| Formula | Symmetry | lab value | Method | Result |
|---|---|---|---|---|
| rhombohedral CaNiPd$_2$Ga$_4$ | R-3m | - | DFT (r2SCAN) | elastic stiffness constant C$_{11}$ 175 GPa; elastic stiffness constant C$_{12}$ 91.6 GPa; elastic stiffness constant C$_{13}$ 46.9 GPa; elastic stiffness constant C$_{33}$ 110 GPa; elastic stiffness constant C$_{44}$ 32.6 GPa; elastic stiffness constant C$_{14}$ -22.9 GPa |
| orthorhombic La$_3$Al | Pmmn | - | DFT (r2SCAN) | hyperbolic bandwidth 0.00 eV; average imaginary part of the interband relative permittivity (800–2500 nm) 49 |
| orthorhombic Co$_2$HfSi | Cmcm | - | DFT (r2SCAN) | maximum local spin magnetic moment μ$_{spin}$ within a sphere 1.24 Bohr magnetons; energy of the lowest competing magnetic order relative to the lowest altermagnetic order -70 meV per magnetic atom |
| trigonal LiPbVCl$_6$ | P312 | - | r2SCAN+U shifted to the HSE06 gap | static refractive index n(0) 1.92; optical dielectric constant 3.70; n at 589 nm 1.99; long-wavelength birefringence 0.013; Δn(589 nm) 0.015; Abbe coefficient 18 |
| orthorhombic VMnGa$_5$ | Cmmm | - | DFT (r2SCAN) | partial DOS of V 3d states at E$_F$ per eV and V atom 0.59; partial DOS of Mn 3d states at E$_F$ per eV and Mn atom 0.37; partial DOS of Ga 4s states at E$_F$ per eV and Ga atom 0.023; partial DOS of Ga 4p states at E$_F$ per eV and Ga atom 0.12 |
| monoclinic PdAu$_4$Zn | C2/m | - | DFT (r2SCAN) | number of electrons in occupied 4d states per Pd atom 9.5; barycentre of the filled part of the Pd 4d band referenced to the Fermi energy -2.47 eV; number of electrons in occupied 5d states per Au atom 9.8; barycentre of the filled part of the Au 5d band referenced to the Fermi energy -4.54 eV; number of electrons in occupied 3d states per Zn atom 10; barycentre of the filled part of the Zn 3d band referenced to the Fermi energy -7.66 eV |
| brenkite (Ca$_2$(CO$_3$)F$_2$) | - | - | DFT (r2SCAN) | effective mass of electrons 4.10 m_0 |
| trigonal ScAl$_2$Ge$_2$ | P-3m1 | - | DFT (r2SCAN) | number of electrons in occupied 3d states per Sc atom 1.9; barycentre of the filled part of the Sc 3d band referenced to the Fermi energy -2.55 eV; number of electrons in occupied 3p states per Al atom 1.9; barycentre of the filled part of the Al 3p band referenced to the Fermi energy -5.46 eV; number of electrons in occupied 4s states per Ge atom 1.3; barycentre of the filled part of the Ge 4s band referenced to the Fermi energy -9.72 eV |
| orthorhombic NiPd$_2$Te$_2$ | Ibam | - | DFT (r2SCAN) | real dielectric function ε$_1$(633 nm) -4.8; imaginary part of the relative permittivity at 633 nm 18 |
| trigonal HfNbTe$_4$ | P-3m1 | - | r2SCAN+rVV10 | density of states at the Fermi level 0.38 per eV per atom |
| NbOF3 | P42/mnm | - | r2SCAN+rVV10 | abs(C$_Q$) for O 0.847 MHz; max. NQR freq. (O) 0.243 MHz |
| LaYAu2Si2 | P-3m1 | - | DFT (r2SCAN) | V$_{zz}$(La) -1.60 ×10²¹ V/m²; electric field gradient asymmetry η at the lanthanum nucleus 0.00; abs(C$_Q$) for La 7.99 MHz; max. NQR freq. (La) 1.71 MHz; V$_{zz}$(Y) -0.74 ×10²¹ V/m²; electric field gradient asymmetry η at the yttrium nucleus 0.00 |
| orthorhombic Sr$_3$Mg$_4$Ag$_4$ | Immm | - | DFT (r2SCAN) | elastic stiffness constant C$_{11}$ 53.3 GPa; elastic stiffness constant C$_{12}$ 38.6 GPa; elastic stiffness constant C$_{13}$ 25.1 GPa; elastic stiffness constant C$_{22}$ 56.3 GPa; elastic stiffness constant C$_{23}$ 19.8 GPa; elastic stiffness constant C$_{33}$ 65.3 GPa |
| tetragonal MoPd$_{12}$Sn$_3$ | P4/mmm | - | DFT (r2SCAN) | total magnetic moment per atom 0.08 Bohr magnetons per atom |
| La6SbP2Te3 | C2/m | - | r2SCAN+rVV10 | real dielectric function ε$_1$(633 nm) 7.5; imaginary part of the relative permittivity at 633 nm 3.1 |
| cubic Er$_4$PdGa$_{12}$ | Im-3m | - | DFT (r2SCAN) | closest Pd–Ga contact distance 2.53 Å; shortest Ga–Ga bond length 2.74 Å; closest Er–Ga contact distance 3.01 Å |
| β-Tl$_4$CrI$_6$ | - | - | r2SCAN+U+rVV10 | total magnetic moment per atom 0.00 Bohr magnetons per atom |
| triclinic Na(NO$_3$)$_2$(O$_2$) | P-1 | - | r2SCAN+rVV10 | total magnetic moment per atom 0.00 Bohr magnetons per atom |
| tetragonal Zr$_2$MnIr | P4/mmm | - | DFT (r2SCAN) | color coordinate L* 78; CIE 1976 a* coordinate 1; CIELAB b* 8; CIELAB chroma C* 8 |
| CuNbO3 | P-1 | CuNbO3 (C2/m): smallest direct gap 2.09 eV (powder, diffuse reflectance); CuNbO3 (monoclinic, C2/m): band gap 2.0 eV | hybrid DFT (HSE06) | theoretical direct gap E$_g$^dir 2.53 eV; theoretical band-gap energy (incl. SOC) 2.32 eV |
| tetragonal Y$_2$ScSn$_2$ | P4/mbm | - | DFT (r2SCAN) | ρλ figure of merit along the worst transport axis 52.8 ×10⁻¹⁶ Ω m²; current spin polarisation P 9 % |
| Y4SnCSb | Cmcm | - | DFT (r2SCAN) | bulk modulus B 72 GPa |
| trigonal La$_6$MgGe$_2$Se$_{14}$ | P3 | - | r2SCAN+rVV10 | bulk modulus B 57 GPa |
| monoclinic Sr$_3$Pt$_4$Ga$_2$ | C2/m | - | DFT (r2SCAN) | V$_{zz}$(Ga) 5.94 ×10²¹ V/m²; electric field gradient asymmetry η at the gallium nucleus 0.63; abs(C$_Q$) for Ga 24.6 MHz; max. NQR freq. (Ga) 13.1 MHz |
| PuS2 | P4/nmm | - | DFT (r2SCAN) | shortest S–S bond length 2.80 Å; closest Pu–S contact distance 2.89 Å |
| monoclinic Sr$_2$Pd$_2$Al$_3$ | C2/m | - | DFT (r2SCAN) | unscreened Drude plasma energy 4.06 eV; lowest of the three principal unscreened plasma energies 3.01 eV; energy of the lowest plasmon mode 12.36 eV; plasmonic quality factor −ε$_1$/ε$_2$ at 633 nm 0.49; fraction of incident sunlight absorbed by an opaque specimen 42 %; T$_{vis}$ of a 10 nm film 41 % |
| tetragonal Tl$_5$Se$_2$I | I4/mcm | - | r2SCAN+rVV10 | G 11.8 GPa; tensile modulus 30.5 GPa; negative ratio of transverse to axial strain 0.29; mass density 8.54 g/cm^3; bulk modulus −V(∂P/∂V) 23.9 GPa; elastic anisotropy index Aᵁ 0.34 |
| tetragonal Y$_3$AuGa$_{12}$ | P4/mmm | - | DFT (r2SCAN) | average net Bader charge per Y atom 1.51 e; average net Bader charge per Au atom -0.81 e; average net Bader charge per Ga atom -0.31 e |
| tetragonal La$_3$Ag$_2$Al | P4/mmm | - | DFT (r2SCAN) | real dielectric function ε$_1$(633 nm) -6.3; imaginary part of the relative permittivity at 633 nm 17 |
| orthorhombic YbNiIr | Imma | - | DFT (r2SCAN) | ε$_2$^inter(0.5 eV) 105; ε$_2$^inter(0.75 eV) 66; ε$_2$^inter(1 eV) 52; ε$_2$^inter(1.25 eV) 40; ε$_2$^inter(1.5 eV) 35; ε$_2$^inter(2 eV) 19 |
| tetragonal TiNb$_8$ | I4/mmm | - | DFT (r2SCAN) | average volume per atom 17.9 Å^3/atom |
| triclinic C$_{17}$H$_{21}$N | P-1 | - | r2SCAN+rVV10 | splitting of the top two valence bands 0.28 eV |